{"compound": "ordered Si0.5Ge0.5", "space_group": "#187", "method": "LDA", "second-order elastic constant C33 [GPa]": 203.1, "second-order elastic constant C44 [GPa]": 47.93, "Voigt-Reuss-Hill Poisson ratio ν_VRH": 0.211, "H_V (empirical estimate) [GPa]": 9.250, "polycrystalline longitudinal sound velocity [km s⁻¹]": 6.419, "polycrystalline transverse sound velocity [km s⁻¹]": 3.884}
{"compound": "Cu3Au-type Pt3Sn", "method": "SevenNet-l3i5 (machine-learned potential)", "polycrystalline longitudinal sound velocity [km s⁻¹]": 3.803, "polycrystalline transverse sound velocity [km s⁻¹]": 1.562, "θ_D from the mean sound velocity [K]": 205.6}
{"compound": "LuInSi2O7", "space_group": "#5", "method": "GGA-PBE", "directionally averaged hole effective mass (harmonic mean) [m_e]": 2.801}
{"compound": "CdHgZn2S4", "space_group": "#8", "method": "GGA-PBE", "directionally averaged hole effective mass (harmonic mean) [m_e]": 0.304}
{"compound": "Fe4PtNi5", "space_group": "#10", "system": "-4.5% biaxial (100) strain at constant perpendicular cell length", "method": "SevenNet-0 (machine-learned potential)", "ΔE vs. the undeformed cell [meV per atom]": 75.52, "average in-plane stress (tensile positive) [GPa]": -26.69}
{"compound": "L12 ScPd3", "space_group": "#221", "lab value": "volume = 15.50 Å³/atom (diffraction)", "method": "LDA", "volume [Å^3/atom]": 14.9}
{"compound": "Cd2HgZnTe4", "space_group": "#156", "method": "PBE0@PBE", "calculated minimum direct band gap [eV]": 1.719}
{"compound": "rutile niobium(IV) oxide", "space_group": "#136", "lab value": "NbO2 (I41/a): volume = 11.69 Å³/atom (diffraction)", "method": "GGA-PBEsol", "volume [Å^3/atom]": 11.7}